Crystal & Symmetry & Case & Theory & Result & measured \\
\hline
Ru$_3$YSi$_2$ & #191 & - & r2SCAN & volume 16.0 Å³ per atom & - \\
NaSb$_3$F$_{10}$ & #173 & - & rev-vdW-DF2 & volume 16.0 Å³ per atom & volume = 16.14 Å³/atom (diffraction) \\
Ni$_2$SrKN$_2$ & #47 & wavelength: 633, thickness: 10 & r2SCAN+rVV10, for the best-conducting or the mean polarisation & energy of the lowest plasmon for the best-conducting or the mean polarisation 3.75 eV; photon energy at which transitions between bands give an ε2 of 1 for the best-conducting or the mean polarisation 1.85 eV & - \\
GaTaF6 & Fm-3m & - & r2SCAN & density 3.26 g/cm³; energy above competing phases 50 meV/atom; cohesive energy 5.04 eV/atom & - \\
MoTiNa$_2$O$_6$ & #148 & - & HSE06 & calculated band gap 4.65 eV & - \\
GaHfTa2N2 & P63/mmc & - & r2SCAN & volume 13.1 Å³ per atom & - \\
delafossite ScCuO$_2$ & #166 & - & r2SCAN & electronic permittivity 5.50; lowest optical vibration at Γ 138 cm⁻¹; highest vibration at Γ, with the longitudinal shift 747 cm⁻¹ & - \\
Na$_2$O$_2$ & #205 & - & r2SCAN+rVV10 & density 2.44 g/cm³; energy above competing phases 74 meV/atom; cohesive energy 3.15 eV/atom & Na2O2 (hexagonal, P-62m): density = 2.55 g/cm³ \\